First-principles data

Task: estimate the MACE-MPA-0+D3(BJ) (machine-learned potential) result for Hf3TiO8 (Immm).
Answer: volume 12 Å³ per atom

Q: What does DFT (PBEsol) give for Fe2SbAsS2 (P21)?
A: The volume is 15 Å³ per atom.

Task: estimate the DFT (PBEsol) result for Ta2AsP (Imm2).
Answer: volume 16 Å³ per atom

Q: What does rev-vdW-DF2 give for In4GaAs3Sb2 (Cm)?
A: The volume is 31 Å³ per atom.

Task: estimate the r2SCAN meta-GGA result for PtNiCuAl3 (P4mm).
Answer: volume 13 Å³ per atom

Q: What does PET-MAD-S 1.6 (machine-learned potential) give for Pb3S2Se (P-3m1)?
A: The volume is 28 Å³ per atom.

Q: What does PET-OMat-S (machine-learned potential) give for Fe3Co2Ni (P4/mmm)?
A: The volume is 11 Å³ per atom.

Measurements on InTe (Fm-3m) find a volume of 29.22 Å³/atom (diffraction).
Q: What does r2SCAN+SOC give for indium monotelluride (Fm-3m)?
A: The volume is 30 Å³ per atom.

Task: estimate the PBE+D3(BJ) result for Bi3SbTe6 (Cm).
Answer: volume 33 Å³ per atom

Task: estimate the DFT (PBE) result for W2Mo (Fmmm).
Answer: volume 16 Å³ per atom

Q: What does PET-OMat-S (machine-learned potential) give for HfZrTi2Ge2Si6 (C2)?
A: The volume is 16 Å³ per atom.

Task: estimate the DFT (PBE) result for In3PAs2 (Imm2).
Answer: volume 29 Å³ per atom

Experiment gives ZnCl2 (P21/c) a volume of 25.10 Å³/atom (diffraction).
Task: estimate the PET-OMAD-S+D3(BJ) (machine-learned potential) result for zinc chloride (P42/nmc).
Answer: volume 23 Å³ per atom

Experimentally, BaMg2Pb2 (P4/nmm) has a volume of 30.27 Å³/atom (diffraction).
Q: What does DFT (PBEsol) give for BaMg2Pb2 (P4/nmm)?
A: The volume is 30 Å³ per atom.

Task: estimate the DFT (PBEsol) result for Sr4CuCoN4 (C2/m).
Answer: volume 18 Å³ per atom

Q: What does DFT-LDA give for MgCd4ZnSe6 (Pm)?
A: The volume is 26 Å³ per atom.